Computed values

Ce15B8N25 [R-3c] / HSE06+D3 / volume per atom 12.3 Å3/atom; vs measured: volume = 13.38 Å³/atom (diffraction)
Lu5Ge3 [P63/mcm] / r2SCAN0 / unit-cell edge length a 8.266 angstrom / unit-cell parameter c 6.216 angstrom; vs measured: a = 8.24, c = 6.17 Å (hexagonal)
γ-CuI / HSEsol / bulk modulus K 44 GPa; vs measured: bulk modulus = 36.6 GPa (powder, high-pressure neutron diffraction)
IrS2 [Pnma] / HSE / E_form -0.56 eV per atom; vs measured: formation enthalpy = -33 kcal/mol (298 K)
CsCl-type GaNi / PBE+D3 / E_form -0.42 eV per atom; vs measured: formation enthalpy = -89.81 kJ/mol (powder, 298 K, direct synthesis calorimetry)
Mg2Cu [Fddd] / SCAN / E_form -0.17 eV per atom; vs measured: formation enthalpy = -29.5 kJ/mol (orthorhombic, 298 K)
farringtonite (Mg3P2O8) / r²SCAN / volume per atom 12.2 Å3/atom; vs measured: volume = 10.99 Å³/atom (diffraction)
smithsonite (ZnCO3) [R-3c] / PET-OMat, Reuss's bound at 300 K, on a structure that the potential relaxed and DFT didn't / bulk modulus K 96 GPa; vs measured: bulk modulus = 124 GPa